Computed values

1. PtIn3Ga (space group C2/m): r²SCAN real part of the relative permittivity at 633 nm -16, optical dielectric constant (imaginary part, 633 nm) 27
2. Pd12Ga3Sn (space group No. 123): r²SCAN resistivity × MFP, worst axis 16.9 ×10⁻¹⁶ Ω m²
3. Ba2TbTaO6 (space group No. 225): r²SCAN energy separation ΔE to the next valence band 0.00 eV
4. C26H22Br2N2O4 (space group No. 2): r2SCAN + spin-orbit coupling band gap Eg including spin-orbit coupling (r2SCAN) 3.66 eV
5. Ti6IrGa (space group No. 200): r²SCAN density of states at the Fermi level with spin-orbit coupling 0.67 per eV per atom
6. BiPdSe (space group P213): r²SCAN (remark: metallic, and in good metals electrons carry most of the heat) electronic part of the thermal conductivity at 300 K derived from the electrical resistivity via the W–F law 15 W/mK, ratio of bulk modulus to shear modulus 2.82, longitudinal sound velocity 3.65 km s⁻¹, S-wave velocity VS 1.79 km s⁻¹, average sound velocity 2.01 km s⁻¹, Debye temp. 211 K, glass limit of κ_lat 0.50 W/mK [lab value: Debye temperature = 186 K (calorimetric, low-temperature heat capacity)]
7. CaZn3 (space group No. 62): r²SCAN number of electrons in occupied 3d states per Zn atom 10, occupied Zn 3d band center relative to the Fermi level -7.38 eV
8. Li2Ni2PtO6 (space group No. 12): r2SCAN+U ΔE to next VB (same spin) 0.29 eV
9. La3Ni2In3 (space group C2/m): r²SCAN PDOS(EF) of lanthanum 5d orbitals per eV per atom of La 0.74, PDOS(EF) of lanthanum 4f orbitals per eV per atom of La 0.068, PDOS(EF) of nickel 3d orbitals per eV per atom of Ni 0.44, PDOS(EF) of indium 5s orbitals per eV per atom of In 0.028, PDOS(EF) of indium 5p orbitals per eV per atom of In 0.35
10. Cu2TeBr (space group No. 99): r2SCAN+rVV10 CIELAB lightness L* 53, color coordinate a* 12, CIE 1976 b* coordinate 10, CIE 1976 a,b chroma 15
11. Rh3AuGe4 (space group No. 6): r²SCAN number of electrons in occupied 4p states per Ge atom 2.6, occupied Ge 4p band center relative to the Fermi level -4.01 eV
12. NbNi6Al (space group No. 123): r²SCAN avg. Bader vol. (Nb) 11.9 Å^3, avg. Bader vol. (Ni) 12.4 Å^3, avg. Bader vol. (Al) 5.4 Å^3
13. SrPdIn3 (space group No. 62): r²SCAN mean Bader effective charge QB of Sr 1.33 e, mean Bader effective charge QB of Pd -0.99 e, mean Bader effective charge QB of In -0.11 e
14. Zr3N (space group No. 167): r²SCAN Zr–N nearest-neighbor distance 2.27 Å
15. Ni3RhSi2 (space group No. 26): r²SCAN K0 225 GPa
16. RbNdF4 (space group No. 62): r²SCAN E_f -3.98 eV/atom